Calculated properties

[r²SCAN+U] iron(II) oxide (FeO) (C2/c): density = 5.78 g/cm³, energy above competing phases = 28 meV/atom [experiment: FeO (cubic, Fm-3m): density = 5700 kg/m³ (298 K)]
[r²SCAN, harmonic] BBO (BaB2O4) (P2_12_12_1): lowest optical phonon at Γ (negative if imaginary) by r2SCAN = 38 cm⁻¹, highest phonon at Γ without the LO shift by r2SCAN = 1533 cm⁻¹, lowest phonon among the waves that double the cell (negative if imaginary) by r2SCAN = 22 cm⁻¹, most imaginary phonon (negative, or 0 if there is none) by r2SCAN = 0 cm⁻¹, top of the phonon spectrum by r2SCAN = 1537 cm⁻¹, mean phonon frequency by r2SCAN = 558 cm⁻¹
[PBEsol] cubic antiperovskite Ca3AsN: volume = 20.8 Å³/atom [experiment: Ca3AsN (Pnma): volume = 21.54 Å³/atom (diffraction)]
[r2SCAN] AgCo2CrS4 (C2/m): formation energy = -0.60 eV/atom
[r²SCAN+rVV10] PaO2I (P-3m1): volume = 20.1 Å³/atom
[r2SCAN] Cd2Mn3O8 (R-3m) (remark: the magnetic order is undecided): magnetic moment = 0.00 μB/atom
[PBEsol] Li2BaGeS4 (I-42m): volume = 21.8 Å³/atom
[r²SCAN+U] Rb3Mn2F7 (I4/mmm): volume = 16.7 Å³/atom
[r²SCAN+rVV10] TlTaS3 (Pnma): formation energy = -0.96 eV/atom
[r2SCAN] TiRuSi (P-62m): density = 6.91 g/cm³, cohesive energy = 6.10 eV/atom, states at Fermi level = 0.565 per eV per atom
[r2SCAN] sodium sulfite (Na2SO3) (P-3): magnetic moment = 0.00 μB/atom
[r²SCANh] Ba2SnWO6 (R3): calculated least direct gap = 2.94 eV, density = 6.61 g/cm³, energy above competing phases = 156 meV/atom
[HSE06] Sc2GeF8 (Cc): calculated band gap = 5.51 eV
[r2SCAN] CrTi2VO8 (C2): volume = 11.1 Å³/atom
[r2SCAN] Mn3AlC (Pm-3m): largest atomic moment = 2.96 μB, magnetisation = 0.00 T, size of the spin polarisation at Fermi level = 0.0 %, lead of parallel spins over the best other order = -16 meV per magnetic atom [experiment: ordered moment = 1.25 μB (perovskite type, for Mn), saturation moment per atom = 0.726 μB (powder, 77 K, Faraday balance)]
[r2SCAN] AgNbSe2 (P63mc): density = 7.17 g/cm³, cohesive energy = 4.25 eV/atom, states at Fermi level = 0.07 per eV per atom
[r2SCAN] magnesium gallium selenide (MgGa2Se4) (I-4): volume = 25.6 Å³/atom
[PBE] LaRh2Ge2 (I4/mmm): magnetic moment = 0.00 μB/atom
[PBE] rhombohedral aluminum carbide (R-3m): volume = 11.7 Å³/atom [experiment: volume = 11.42 Å³/atom (diffraction)]
[PBE] Rh2VSb (I4/mmm): volume = 15.5 Å³/atom
[r²SCAN+rVV10] PbCN2 (Pnma): bulk modulus = 41 GPa
[r2SCAN] Ba2Pt2In (C2/c): magnetic moment = 0.00 μB/atom
[r²SCAN+rVV10] NaH2BCO5 (P2_1): volume = 9.2 Å³/atom
[r²SCAN linear response] Ni4FeO5 (C2/m): magnon bandwidth by linear response = 168 meV, Curie-Weiss temperature by linear response = -263 K, magnon speed by linear response = 39.3 km/s, mean-field Néel temperature by linear response = 581 K